First-principles data

CsCl-type AgCd was studied in r2SCAN, where its electronic DOS in a window of about ±0.2 eV centered on the Fermi energy equals 0.245 states/eV per atom, its average Fermi velocity equals 15.11 10⁵ m/s, its arithmetic mean of the Voigt and Reuss shear moduli equals 20.89 GPa, its E$_{Hill}$ equals 58.15 GPa, its single-crystal elastic constant C11 equals 94.16 GPa and its single-crystal elastic constant C12 equals 86.92 GPa.
CGePbSi [No. 156] (-3.6% isotropic strain within the (0001) plane) was studied in B3PW91 (remark: doubtful: it includes the strain energy of another functional's geometry), where its E$_{strained}$ − E$_{unstrained}$ equals 45.43 meV per atom.
LaO$_{4}$Ta [No. 13] was studied in PBEsol (remark: without LO-TO splitting), where its top zone-centre optical mode equals 778 1/cm. Experiment gives LaO4Ta (P21/c) a highest zone-centre phonon of 832 cm⁻¹ (polycrystal, 97.5% dense, infrared reflectivity fit).
CoSiTi [No. 62] was studied in r2SCAN+rVV10, where its electronic DOS in a window of about ±0.4 eV centered on the Fermi energy equals 0.714 states/eV per atom.
CGe$_{3}$SnTa$_{3}$ [No. 8] was studied in SevenNet-0 (machine-learned potential) (remark: doubtful: it relaxed to a cell whose proportions differ from the given one's by over 8%), where its atomic volume equals 17 Å³/atom.
Within MS2, rocksalt NiO (remark: not the ground state) is found to have a net spin moment of 1.0 μ_B/atom.
Within PBE, CsMgI3 [P63/mmc] (on the lattice of CsMnI3) is found to have an electron effective mass of 0.59 m₀.
Within r2SCAN, V3AlC2 [P63/mmc] is found to have a theoretical density of 5.182 g/cc, an average distance from each atom to its closest neighbor of 2.132 Å, a cell length a of 2.905 Å, a c-axis length of 17.87 Å and an average distance from the V site to its first coordination shell of 2.039 Å.
Within SCAN, GePt$_{6}$Si$_{2}$ [No. 174] is found to have an electronic DOS in a window of about ±0.2 eV centered on the Fermi energy of 0.189 states/eV per atom.
Within PBEsol, a free-standing 2D crystal of ordered GeS$_{0.5}$Se$_{0.5}$ is found to have a cell length a of 3.846 Å, a unit-cell edge length b of 4.062 Å, an average distance from each atom to its closest neighbor of 2.440 Å and a thickness d from the bottommost to the topmost atom of 2.488 Å.
ordered CdS$_{0.6}$Se$_{0.4}$ [No. 160] was studied in LDA, where its hole conductivity effective mass (directional harmonic mean) equals 0.260 m₀.
O$_{14}$P$_{4}$SrV$_{2}$ [No. 2] ([010] axis strained uniaxially by +0.75%) was studied in PBEsol, where its maximum first-shell V–neighbour separation r$_{max}$ equals 2.087 Å and its average transverse strain equals -0.326 %.
Within r2SCAN, Al$_{4}$O$_{9}$V$_{2}$ [No. 55] is found to have a net spin moment of 0.0 μ_B/atom.
NbO$_{8}$Si$_{2}$Zr [No. 119] was studied in r2SCAN (remark: doubtful: it includes the strain energy of another functional's geometry), where its E$_{f}$ equals -3.1 eV per atom.
Within PBE, HfNi$_{3}$Sn$_{3}$Ti$_{2}$ [No. 44] ([001] axis strained uniaxially by -0.8%) is found to have a maximum first-shell Ni–neighbour separation r$_{max}$ of 2.654 Å and an average transverse strain of 0.202 %.
Within Tersoff (force field), CSi$_{4}$ [No. 8] (+0.5% isotropic strain within the (0001) plane) is found to have an atomic volume of 16 Å³/atom.